Simulation summary

We ran r²SCAN on Ru$_3$Ti (space group Pm$\bar{3}$m) and found that its volume is 14 Å^3/atom. When KVN2 (space group R3) is calculated with r²SCAN, the volume is 17 Å^3/atom. We ran r²SCAN on MgTiO3 (space group P21/c) and found that its volume is 10 Å^3/atom. In the lab, MgTiO3 (R-3) shows a volume of 10.25 Å³/atom (diffraction). When Zr$_8$Si$_8$Sb$_3$AsTe$_4$ (space group Cmm2) is calculated with r²SCAN, the volume is 20 Å^3/atom. We ran r2SCANh on In15IrSi8O40 (space group P2) and found that its volume is 14 Å^3/atom. We ran HSE06 on NaMgP (space group P4/nmm) and found that its volume is 21 Å^3/atom. We ran r2SCAN+U on K$_2$NiWO$_{10}$P$_2$ (space group P4$_1$2$_1$2) and found that its volume is 14 Å^3/atom. When Y$_8$ON$_7$ (space group Fm$\bar{3}$m) is calculated with r²SCAN, the volume is 15 Å^3/atom. We ran r²SCAN on Sc6(CN2)3N4 (space group C2/m) and found that its volume is 12 Å^3/atom. When In32Te15S31Cl2 (space group Cm) is calculated with r²SCAN, the volume is 32 Å^3/atom. We ran r²SCAN on ordered Ge$_{0.6875}$Si$_{0.3125}$O$_2$ (space group Cmmm) and found that its volume is 9 Å^3/atom. When Hf$_3$Yb$_2$O$_8$ (space group P$\bar{1}$) is calculated with HSE06, the volume is 13 Å^3/atom. When Lu$_2$Se$_2$S (space group R$\bar{3}$m) is calculated with rev-vdW-DF2, the volume is 25 Å^3/atom. When Cu$_4$TlS$_3$ (space group P4/mmm) is calculated with r²SCAN, the volume is 17 Å^3/atom. We ran vdW-DF-cx on aluminum oxyhydroxide (AlO(OH)) (space group R3m) and found that its volume is 8 Å^3/atom. When AlO(OH) (Pnma) is measured, the volume is 7.38 Å³/atom (diffraction). When Al$_7$PbTl$_3$O$_{13}$ (space group R3c) is calculated with r²SCAN, the volume is 16 Å^3/atom. When GdNiO3 (space group Pnma) is calculated with r2SCAN+U, the volume is 11 Å^3/atom. When MgZnGeSeBrCl3 (space group Pm) is calculated with r²SCAN, the volume is 27 Å^3/atom. When ScSiSe3 (space group R-3) is calculated with r2SCAN+rVV10, the volume is 24 Å^3/atom. When Zr$_7$GdO$_{15}$F (space group P1) is calculated with r²SCAN, the volume is 12 Å^3/atom. When Rh$_3$NaO$_6$ (space group C2/m) is calculated with r²SCAN, the volume is 13 Å^3/atom. We ran r²SCAN on Sn$_2$Sc$_3$Ba$_2$O$_2$ (space group I4/mmm) and found that its volume is 24 Å^3/atom. We ran HSE06 on BiFeB$_2$O$_6$ (space group R$\bar{3}$) and found that its volume is 11 Å^3/atom. When VInMg$_2$N$_4$ (space group I$\bar{4}$2m) is calculated with r2SCAN+rVV10, the volume is 13 Å^3/atom.